Calculated properties

Formula, Symmetry, System, Method, Remark, Highest optical phonon frequency at Γ [cm⁻¹], experiment
PbLi2Sn, No. 225, +4.5% shear strain between [110] and [001], MACE-MPA-0 (machine-learned potential), without LO-TO splitting, 272, -
LaScAl2O6, No. 121, -, SevenNet-l3i5 (machine-learned potential), without LO-TO splitting, 726, -
Ge3Si, No. 115, -3% biaxial strain in the (100) plane, Tersoff (force field), without LO-TO splitting, 460, -
Y2ScGaN4, No. 139, -, PBE, without LO-TO splitting, 545, -
Co2GaAl, No. 123, +0.8% biaxial strain in the (100) plane, PET-MAD-S 1.6 (machine-learned potential), without LO-TO splitting, 379, -
PbSnZr2O6, No. 123, -, MACE-MPA-0 (machine-learned potential), without LO-TO splitting, 736, -
Rh2NiCu2, Immm, -, SevenNet-0 (machine-learned potential), without LO-TO splitting, 228, -
2H-SiC, P63mc, +1.2% biaxial strain in the (10-10) plane, AM05, without LO-TO splitting, 810, "unstrained SiC (3C (zinc blende), F-43m): highest zone-centre phonon = 797.5 cm⁻¹ (292 K, FTIR reflectance)"
As2AlN3, No. 146, -, PET-OMat-S (machine-learned potential), without LO-TO splitting, 649, -
anatase TiO2, No. 141, -, PBE, without LO-TO splitting, 603, "highest zone-centre phonon = 639 cm⁻¹ (anatase, powder, Raman)"
NbP, I41md, -3% biaxial strain in the (110) plane, RPBE, without LO-TO splitting, 409, "unstrained NbP (non-centrosymmetric body-centred tetragonal (NbAs type), I41md): highest zone-centre phonon = 389.2 cm⁻¹ (single crystal, 300 K, polarized micro-Raman)"
AlB3As4, No. 215, -, GFN1-xTB (tight binding), without LO-TO splitting, 616, -
antifluorite Mg2Pb, -, on the lattice of Mg2Sn, PBEsol, without LO-TO splitting, 218, -
CrVSb2, P-3m1, -, PET-OMat-S (machine-learned potential), without LO-TO splitting, 234, -
löllingite-type RuAs2, -, at 4 GPa, MACE-MPA-0 (machine-learned potential), without LO-TO splitting, 275, -
WS2, -, 2D form, PET-OMat-S (machine-learned potential), without LO-TO splitting, 425, -
Al2GaAs3, I-4m2, +3% biaxial strain in the (110) plane, SevenNet-l3i5 (machine-learned potential), without LO-TO splitting, 359, -
Cd3HgSTe3, No. 156, -, Stillinger-Weber (force field), without LO-TO splitting, 334, -
TaZrN2, No. 174, -, MACE-MPA-0 (machine-learned potential), without LO-TO splitting, 527, -
HfNbC2, No. 123, -0.8% biaxial strain in the (100) plane, PET-MAD-S 1.6 (machine-learned potential), without LO-TO splitting, 635, -
SnGe2S3, No. 139, -, SevenNet-l3i5 (machine-learned potential), without LO-TO splitting, 225, -
MgO, F-43m, -, PBEsol, without LO-TO splitting, 500, "MgO (rocksalt, Fm-3m): highest zone-centre phonon = 401 cm⁻¹ (powder, IR absorption)"
W2MoSi6, C222, -0.5% biaxial strain in the (001) plane, PET-OMAD-S+D3(BJ) (machine-learned potential), without LO-TO splitting, 432, -
HfWO5, No. 107, -, MACE-MPA-0 (machine-learned potential), without LO-TO splitting, 924, -
VMn3O8, No. 47, -, MACE-MPA-0 (machine-learned potential), without LO-TO splitting, 540, -
Nb3VC2, No. 156, +1.5% shear strain between [1-100] and [11-20], MACE-MPA-0 (machine-learned potential), without LO-TO splitting, 571, -
GeSi7, Amm2, at 1.5 GPa, GFN1-xTB (tight binding), without LO-TO splitting, 457, -
Mg3FeF8, No. 65, -, MACE-MPA-0 (machine-learned potential), without LO-TO splitting, 476, -
Ta2CSi, No. 166, -, PBE, without LO-TO splitting, 685, -
GaAlSbBi, P3m1, "+1.5% biaxial strain in the (0001) plane, other dimensions held", PBE, without LO-TO splitting, 291, -
LiAg2, No. 191, -, PBEsol, without LO-TO splitting, 241, -
SiGe, No. 187, -0.8% biaxial strain in the (0001) plane, r2SCAN, without LO-TO splitting, 473, "Si0.5Ge0.5 (diamond-type random alloy, Fd-3m): highest zone-centre phonon = 490 cm⁻¹ (film, 300 K, Raman scattering)"